{"compound": "Zn5CdS5Se", "space_group": "Cm, #8", "system": "neutral sulfur-site vacancy (VS) (site 4 of 5), supercell of 36 atoms", "method": "hybrid DFT (HSE06)", "calculated max. energy gap near EF [eV]": 2.288, "calculated gap between the highest occupied and lowest unoccupied levels [eV]": 2.288}
{"compound": "ordered Zr0.5Ti0.5O2", "space_group": "P2/c, #13", "measured": "Zr0.5Ti0.5O2 (alloy, Pbcn): band gap 3.65 eV (diffuse reflectance at room temperature)", "method": "HSEsol", "calculated max. energy gap near EF [eV]": 4.669, "calculated gap between the highest occupied and lowest unoccupied levels [eV]": 4.669}